Measurements on Fe (Im-3m) find a saturation moment per atom of 2.22 μB (bulk). With LAK, we obtain for alpha-iron a total magnetic moment per atom of 2.62 μB/atom. Calculations on 2H-aluminum phosphide (under uniaxial strain of -2% in the [1-100] direction) with PET-OMAD-S (machine-learned potential) yield a strain energy per atom of 2.854 meV per atom and a uniaxial stress (tension positive) of -2.243 GPa. With DFT (r2SCAN), we obtain for YMnSi [P4/nmm] a density of states within about 0.2 eV of the Fermi energy of 0.487 states/eV per atom, a spin polarization P close to the Fermi level of -60.38 % and a largest single-site spin moment (m_max) of 2.424 μB. With DFT (PBEsol), we obtain for delafossite cuprous aluminate [R-3m] (under biaxial strain of +1.6% in the (0001) plane) an effective mass of electrons of 0.68 m0. Calculations on K4SbTaO6 [P3] (under uniaxial strain of -1.5% in the [0001] direction) with DFT (PBE) yield a lattice parameter a of 6.129 Å, a cell parameter along the c axis of 6.490 Å, a mass density of 4.366 g/cm³, an average distance from each atom to its closest neighbor of 2.199 Å, a minimum distance from K to its nearest neighbors of 2.534 Å and a largest K–ligand distance in the first coordination shell of 3.571 Å. Calculations on HfGeSi4N8 [I-4] with DFT (PBEsol) yield an average volume per atom of 10.7 Å³ per atom. Calculations on Sb7Br3 [C2/m] (at 3 GPa) with DFT (PBEsol) yield a DOS(EF) of 0.517 states/eV per atom. With DFT (PBEsol), we obtain for InCuO [C2/c] (at p = 2.5 GPa) a theoretical Eg of 0.00 eV. With DFT (r2SCAN), we obtain for Zn8S5Se3 [P3m1] an effective mass of electrons of 0.17 m0. With DFT (PBEsol), we obtain for HfZr3O8 [Pmm2] (+1.2% uniaxial strain along [001]) a largest O–ligand distance in the first coordination shell of 2.625 Å and an average lateral strain of -0.127 %. Calculations on rubidium graphite (RbC8) [P6/mmm] (under uniaxial strain of +2% in the [0001] direction) with DFT (LDA) (remark: doubtful) yield a cell parameter along the c axis of 5.619 Å. With DFT (PBEsol), we obtain for InAuO [P4/mmm] (remark: without LO-TO splitting) a highest-frequency Γ mode without LO–TO splitting of 273 cm-1. With PET-MAD-S 1.6 (machine-learned potential), we obtain for a two-dimensional structure of gallium telluride (GaTe) (biaxially strained in plane by -1%) (remark: without LO-TO splitting) a highest-frequency Γ mode without LO–TO splitting of 292 cm-1. When Ni2In3 (P-3m1) is measured, the volume is 17.65 Å³/atom (diffraction). With DFT (PBEsol), we obtain for Ni2In3 [P-3m1] an average volume per atom of 17.3 Å³ per atom. Experimentally, PtZn (P4/mmm) has a volume of 14.40 Å³/atom (diffraction). Calculations on L10 PtZn with SevenNet-l3i5 (machine-learned potential) yield an average volume per atom of 14.7 Å³ per atom. Calculations on Nb3W3Zn4 [Amm2] (-1.2% biaxial strain in the (010) plane) with DFT (PBE) yield a density of states within about 0.2 eV of the Fermi energy of 0.398 states/eV per atom, a strain energy per atom of 5.467 meV per atom and an average in-plane stress (tensile positive) of -4.437 GPa.